DFT results

hexagonal Zr₂PbC (P6₃/mmc) by r²SCAN -> formation energy from the elements -0.8 eV atom⁻¹
hexagonal silicon dioxide (P6₃22), uniaxially strained by -3% along [11̄00], zero transverse strain by SCAN -> calculated minimum vertical band gap 6.192 eV; vs experiment: unstrained SiO2 (P42/mnm): optical gap = 8.75 eV (single crystal, 290 K, optical absorption threshold)
tetragonal CaAu₄In₂ (I4/mmm) by PET-OMAD-S (machine-learned potential) -> minimum optical phonon frequency ω_min at the Γ point (imaginary modes negative) 36.93 1/cm
monoclinic C₇H₈S (P2₁), (010) plane strained biaxially by +3.6%, remaining dimensions unchanged by r2SCAN+D4 -> harmonic average of the effective mass of holes over crystal directions 5.460 m₀